Simulation summary

Calculations on rock-salt CaS with r2SCAN+rVV10 yield a magnetization M of 0.00 μB/atom.
Calculations on the (10-11) surface of W3Te4 (R-3) with r²SCAN yield a r2SCAN-calculated energy of nondissociative adsorption of H2 of -0.54 eV.
Calculations on the (001) surface of Mg2Be8C5 (I4/mmm) with r²SCAN yield a VBM depth below vacuum of 2.20 eV.
Calculations on WHf7Sr16O32 (P2/m) with PBE0 yield a formation enthalpy of -3.17 eV atom⁻¹.
With r2SCAN+rVV10, we obtain for Hf2MgBa2K2O5F6 (P4/nmm) a smallest energy separation to the next band among states near the valence band maximum of 0.00 eV, a mh* along the lightest direction of 1.15 m₀, a splitting between the spin-up and spin-down valence band maxima of 0.00 eV and a VB1–VB2 splitting at the VBM of 0.00 eV.
With r2SCAN+rVV10, we obtain for YLiS2 (R-3m) a bulk modulus B of 54 GPa.
Calculations on PtMgPr (P-62m) with r²SCAN yield an average volume per atom of 23.0 Å^3/atom. In experiments on it, the volume is 22.48 Å³/atom (diffraction).
With r2SCAN+rVV10, we obtain for InAsO4 (Pnma) a m*_DOS,e of 0.33 m₀, a hole DOS mass of 7.67 m₀, a smallest vertical gap to the next band up among states near the conduction band edge of 2.24 eV, a minimum directional electron effective mass of 0.31 m₀, a heaviest principal electron mass of 0.36 m₀ and an energy separation between the CBM and the opposite-spin conduction band edge of 0.00 eV.